Computed values

r2SCAN+rVV10 gives Rb2Sn2SeS2 (space group C2/m) a calculated Eg (direct) of 0.80 eV and a calculated electronic band gap Eg with SOC included of 0.62 eV.
r²SCAN gives V6WMo2 (space group Fmmm) a per-atom electron population of the occupied V(3d) states of 3.9, a barycentre of the filled part of the V 3d band referenced to the Fermi energy of -1.37 eV, a per-atom electron population of the occupied W(5d) states of 5.1, a barycentre of the filled part of the W 5d band referenced to the Fermi energy of -2.48 eV, a per-atom electron population of the occupied Mo(4d) states of 5.3 and a barycentre of the filled part of the Mo 4d band referenced to the Fermi energy of -2.41 eV.
r²SCAN predicts that SrMg2Ga (space group Cmcm) has a σ_abs/V for a small spherical nanoparticle in water at λ = 400–700 nm of 15 μm²/μm³ and a σ_abs/V for a small spherical nanoparticle in water at λ = 700–1350 nm of 4.1 μm²/μm³.
r²SCAN gives Sc3Ru3GaGe2 (space group P-62m) a lightness (L*) of 75, an a* coordinate in CIELAB color space of 3, a CIE b* of 0.00 and a CIELAB chroma of 3.
HSE06 predicts that Ba3Y3ScTe8 (space group R-3m) has a calculated energy gap of 0.00 eV.
r2SCAN + SOC predicts that PdAlCrO6 (space group P42nm) has a μ_orb of Cr (spins ∥ c) of -0.025 μ_B and an orbital magnetic moment of chromium with spins along the a axis of -0.021 μ_B.
r²SCAN gives Sc2CoCuIn4 (space group Amm2) an elastic constant C44 of 36.5 GPa, an elastic constant C55 of 56.0 GPa and an elastic constant C66 of 80.1 GPa.
As measured, Pb5S2I6 (C2/m) has a volume of 35.26 Å³/atom (diffraction). r2SCAN+rVV10 gives Pb5S2I6 (space group C2/m) a mean atomic volume of 35.7 Å³ per atom.